Computed values

r2SCAN predicts that V4MoAl (space group P4/mmm) has a unit-cell parameter a of 3.076 Å, a c lattice constant of 8.812 Å, a crystal density of 6.506 g/cm3 and a mean nearest-neighbour (NN) spacing of 2.588 Å.

SG4 gives Zr3Nb3N4 (space group R32) a mean atomic volume of 13.0 A^3/atom.

r2SCAN predicts that ZnCdP4 (space group Pc) has a total (electronic + ionic) dielectric constant of 10.4.

PBEsol gives KNaZnS2 (space group C2/c) a directionally averaged hole effective mass (harmonic mean) of 1.049 m0.

PBEsol+D3 predicts that SrAl2Bi2 (space group P63/mmc) has a mean atomic volume of 30.9 A^3/atom.

PBEsol gives orthorhombic AgCNS (biaxially strained by -3% in the (001) plane) a mean atomic volume of 19.2 A^3/atom. Experiment gives unstrained AgCNS (Pnnm) a volume of 20.16 Å³/atom (diffraction).

AM05 gives Y2Ga (space group I4/mmm) a density of states within about 0.2 eV of the Fermi energy of 0.877 states/eV per atom and an average vF of 2.689 10⁵ m/s.

PBEsol on HSE06 bands + spin-orbit coupling predicts that gallium arsenide (+1.5% [001] uniaxial strain) has an electron mobility (directional average, 300 K) of 9738 cm2/V·s, an electron mobility parallel to the applied stress at room temperature of 9514 cm2/V·s, an average electron mobility perpendicular to the stress at room temperature of 9850 cm2/V·s, a direction-averaged hole drift mobility at room temperature of 547.2 cm2/V·s, a μh along the stress axis at room temperature of 407.7 cm2/V·s and a 300 K mobility of holes averaged over directions perpendicular to the stress of 616.9 cm2/V·s. Measurements on unstrained GaAs (F-43m) find an electron mobility of 8500 cm²/(V s) (300 K, handbook's upper value for pure samples) and a hole mobility of 400 cm²/(V s) (low field).

GFN1-xTB (tight binding) predicts that Pb3HgSeTe3 (space group Amm2) (remark: doubtful: it relaxed to a cell whose proportions differ from the given one's by over 8%; without LO-TO splitting) has a highest-frequency Γ mode without LO–TO splitting of 172 cm^-1.

PBEsol predicts that Co2MnAl (space group P4/mmm) has an elastic tensor component C12 of 76.14 GPa, an elastic tensor component C13 of 164.0 GPa, an elastic tensor component C33 of 308.7 GPa, an elastic tensor component C44 of 168.5 GPa, a largest atomic spin magnetic moment of 2.692 μB and a Poisson's ratio νH in the Hill approximation of 0.266.

PBEsol+DMFT predicts that α-nickel(II) sulfide has a max. long-lived d moment (PM state) of 0.183 μB, a largest instantaneous d-shell magnetic moment of 1.086 μB and a ratio of the quasiparticle effective mass to the band mass of 1.466.

PET-MAD-S 1.6 (machine-learned potential) predicts that LiPbF3 (space group R3m) has a lowest optical phonon frequency at Γ (imaginary shown as negative) of 64.88 cm^-1.